Calculated properties

Q: What does r²SCAN give for NbRuSb half-Heusler (remark: without LO-TO splitting)?
A: The ω_max(Γ) is 230 cm^-1.

In the lab, CdSe (P63mc) at ambient pressure shows a volume of 28.05 Å³/atom (diffraction).
Q: What does revPBE give for wurtzite CdSe (at 3 GPa)?
A: The mean atomic volume is 28.6 A^3/atom.

Q: What does LDA give for CuRuTa₂ in I4/mmm?
A: The ΔEf is -0.06 eV/atom.

Q: What does PET-OMat-S (machine-learned potential) give for Ti in Fm-3m?
A: The energy relative to hcp is 47.13 meV/atom.

In experiments on In0.5Al0.5P (alloy, F-43m), the smallest direct gap is 2.69 eV (film, 5 K).
Q: What does PBE+D3(BJ) give for ordered In₀.₅Al₀.₅P in P-4m2 (+0.8% biaxial strain in the (100) plane)?
A: The theoretical band-gap energy is 1.56 eV.

Task: estimate the PET-OMAD-S (machine-learned potential) result for ordered CdTe₀.₂₅Se₀.₇₅ in P-43m.
Answer: incompressibility 48 GPa

Measurements on AsGa (F-43m) find a volume of 22.59 Å³/atom (diffraction).
Q: What does WC give for AsGa?
A: The mean atomic volume is 23.2 A^3/atom.

Q: What does r²SCAN give for NRuTa in P4/nmm?
A: The lattice parameter a is 3.006 Å, the c is 7.930 Å, the D_calc is 13.72 g/cm3 and the average distance from each atom to its closest neighbor is 2.133 Å.

Task: estimate the PW91 result for B2 AlRu in Pm-3m (-0.8% uniaxial strain along [110]).
Answer: electronic density of states near the Fermi level (within about 0.2 eV) 0.770 states/eV per atom and average Fermi velocity 5.681 10⁵ m/s

Q: What does PET-OMat-S (machine-learned potential) give for HfTiSi4 in F222?
A: The incompressibility is 134 GPa.

As measured, InTe (Fm-3m) has a = 6.154 Å. As measured, InTe (tetragonal, I4/mcm) has a density of 6.29 g/cm³.
Task: estimate the PBEsol result for InTe-II.
Answer: lattice parameter a 6.157 Å, D_calc 6.898 g/cm3, average distance from each atom to its closest neighbor 3.079 Å, shortest In–X distance (X in the first shell) 3.079 Å and d_max from In to its first coordination shell 3.079 Å

Q: What does LDA give for NaS₂Tl in R-3m?
A: The theoretical smallest direct gap is 0.849 eV.

Q: What does PBEsol give for ordered AlAs₀.₇₅P₀.₂₅ in P-43m (remark: doubtful)?
A: The static relative permittivity is 11.3.

Q: What does HSE06@PBE give for GaHSiSr in P3m1 (+2.4% biaxial strain in the (0001) plane)?
A: The theoretical band-gap energy is 0.71 eV.

Q: What does PBEsol give for ordered InSb₀.₇₅As₀.₂₅ in P-43m?
A: The polycrystalline shear modulus in the Voigt-Reuss-Hill approximation is 20.30 GPa, the VRH-averaged elastic modulus E is 53.00 GPa, the highest phonon frequency at q = 0 for the cell used in the calculation is 191.0 cm^-1, the ΔE_mix vs. F-43m InAs and F-43m InSb is 14.84 meV/atom, the polycrystalline Poisson's ratio ν (Hill average) is 0.305 and the empirically predicted hardness HV is 3.066 GPa.

Q: What does PBEsol give for φ-AgIn₂ in I4/mcm (+0.5% biaxial strain in the (001) plane)?
A: The (001) out-of-plane strain is -0.373 %.

Q: What does LDA give for C₂TaTi in P4/mmm?
A: The electronic density of states near the Fermi level (within about 0.2 eV) is 0.290 states/eV per atom, the average Fermi velocity is 6.863 10⁵ m/s, the polycrystalline shear modulus in the Voigt-Reuss-Hill approximation is 239.4 GPa, the VRH-averaged elastic modulus E is 576.6 GPa, the elastic tensor component C11 is 629.7 GPa and the elastic tensor component C12 is 221.7 GPa.

Q: What does EAM (force field) give for AuMo₃ in Fm-3m?
A: The mean atomic volume is 16.4 A^3/atom.

Q: What does PET-OMat-S (machine-learned potential) give for TaMoN in P3m1?
A: The ΔEf is -0.49 eV/atom.

When HRb (Fm-3m) is measured, the volume is 27.50 Å³/atom (diffraction).
Task: estimate the PET-OMAD-S (machine-learned potential) result for B1 HRb.
Answer: mean atomic volume 26.1 A^3/atom

Task: estimate the PBE+D4 result for fcc Ca (+2% biaxial strain in the (111) plane, other dimensions held).
Answer: electronic density of states near the Fermi level (within about 0.2 eV) 1.322 states/eV per atom, average Fermi velocity 3.957 10⁵ m/s, intraband plasma frequency ωp (isotropic average) 4.216 eV, free-carrier plasma energy in the c direction 4.178 eV, direction-averaged resistivity scaling figure of merit (ρ0λ) 12.70 10⁻¹⁶ Ω m² and in-plane ρ0 × λ (⊥ c) 12.85 10⁻¹⁶ Ω m²

Q: What does PBEsol give for half-Heusler AsLiZn in F-43m?
A: The polycrystalline shear modulus in the Voigt-Reuss-Hill approximation is 44.01 GPa, the VRH-averaged elastic modulus E is 106.2 GPa, the elastic tensor component C11 is 110.1 GPa, the elastic tensor component C12 is 35.63 GPa and the elastic tensor component C44 is 49.18 GPa.

Q: What does PBEsol give for ordered Ga₀.₅Al₀.₅As in P3m1 (+1.2% uniaxial strain along [0001])?
A: The ΔE vs. the undeformed cell is 1.373 meV/atom and the tension-positive uniaxial stress is 1.613 GPa.

In experiments on Co0.4989Al0.4989 (alloy, B2, Pm-3m), the Young's modulus is 296 GPa (polycrystal, 298 K, piezoelectric ultrasonic composite oscillator).
Q: What does PBEsol give for AlCo in R-3m?
A: The polycrystalline shear modulus in the Voigt-Reuss-Hill approximation is 125.8 GPa, the VRH-averaged elastic modulus E is 310.4 GPa, the elastic tensor component C11 is 379.2 GPa, the elastic tensor component C12 is 112.9 GPa, the elastic tensor component C13 is 92.25 GPa and the elastic tensor component C33 is 397.9 GPa.